First-principles data

compound & symmetry & system & experiment & functional & volume per atom [A^3/atom] \\
\hline
monoclinic C$_{10}$H$_{10}$Fe & P2$_{1}$/c & under 4 GPa & - & HSE06+D3 & 7.5 \\
monoclinic Ag$_{2}$CeK$_{2}$S$_{4}$ & C2/m & - & - & r2SCAN & 24.5 \\
hexagonal Co$_{3}$Si & P6$_{3}$/mmc & uniaxial strain ε = -3% along [1$\bar{1}$00] & - & r2SCAN+rVV10 & 9.9 \\
tetragonal InAuMg$_{2}$S$_{4}$ & I$\bar{4}$2m & ε$_{biax}$ = +3% in the (001) plane & - & PET-MAD-S 1.6 (machine-learned potential) & 23.7 \\
Heusler MnCo2Si & Fm-3m & -2% biaxial strain in the (111) plane & unstrained MnCo2Si (Fm-3m): volume = 11.09 Å³/atom (diffraction) & LDA & 10.2 \\
tetragonal ordered Hf$_{0.5}$Ti$_{0.5}$GeO$_{4}$ & I$\bar{4}$ & ε$_{biax}$ = +0.8% in the (001) plane & - & r2SCAN & 10.0 \\
cubic SnAg$_{4}$Sc & F$\bar{4}$3m & - & - & PBEsol & 19.0 \\
monoclinic C$_{2}$H$_{4}$O$_{2}$SSe & Pc & uniaxial strain ε = -1% along [010] & unstrained C2H4O2SSe (Pc): volume = 11.87 Å³/atom (173 K, diffraction) & rVV10 & 11.5 \\